Calculated properties

GGA-PBE gives GaScInN₃ [P3m1, #156] (remark: without LO-TO splitting) a maximum zone-center phonon frequency (no LO-TO splitting) of 599 cm^-1.

GGA-PBEsol gives cubic perovskite CaTiO₃ (remark: without LO-TO splitting) a maximum zone-center phonon frequency (no LO-TO splitting) of 589 cm^-1.

GGA-PBEsol predicts that 4H-Ag (remark: without LO-TO splitting) has a maximum zone-center phonon frequency (no LO-TO splitting) of 178 cm^-1.

SevenNet-l3i5 (machine-learned potential) predicts that rock-salt InAs [Fm-3m, #225] (under biaxial strain of +1.6% in the (111) plane, other dimensions fixed) (remark: without LO-TO splitting) has a maximum zone-center phonon frequency (no LO-TO splitting) of 30 cm^-1. Measurements on unstrained InAs (zinc blende, F-43m) find a highest zone-centre phonon of 217.3 cm⁻¹ (300 K, Raman).

PET-OMat-S+D3(BJ) (machine-learned potential) gives half-Heusler HfNiSi (P = 8 GPa) (remark: without LO-TO splitting) a maximum zone-center phonon frequency (no LO-TO splitting) of 345 cm^-1.

MACE-MPA-0 (machine-learned potential) predicts that In₃PAsSb [Cm, #8] (remark: without LO-TO splitting) has a maximum zone-center phonon frequency (no LO-TO splitting) of 299 cm^-1.

r²SCAN+D3(BJ) predicts that CdI2-type MgI₂ [P-3m1, #164] (remark: without LO-TO splitting) has a maximum zone-center phonon frequency (no LO-TO splitting) of 264 cm^-1.

PET-OMat-S (machine-learned potential) gives Pb2Zn2TeSe3 [Fmm2] (remark: without LO-TO splitting) a maximum zone-center phonon frequency (no LO-TO splitting) of 178 cm^-1.

Stillinger-Weber (force field) gives Zn₂SeTe [R3m, #160] (under biaxial strain of +1.5% in the (0001) plane, other dimensions fixed) (remark: without LO-TO splitting) a maximum zone-center phonon frequency (no LO-TO splitting) of 305 cm^-1.

optB86b-vdW predicts that B1 PbS (under biaxial strain of +1.5% in the (001) plane, other dimensions fixed) (remark: without LO-TO splitting) has a maximum zone-center phonon frequency (no LO-TO splitting) of 68 cm^-1. Experimentally, unstrained PbS (Fm-3m) has a highest zone-centre phonon of 65 cm⁻¹ (at 300 K).

rev-vdW-DF2 predicts that HfPtSi [F-43m, #216] (remark: without LO-TO splitting) has a maximum zone-center phonon frequency (no LO-TO splitting) of 258 cm^-1.

LDA predicts that AlInO₃ [R3c, #161] (remark: without LO-TO splitting) has a maximum zone-center phonon frequency (no LO-TO splitting) of 688 cm^-1.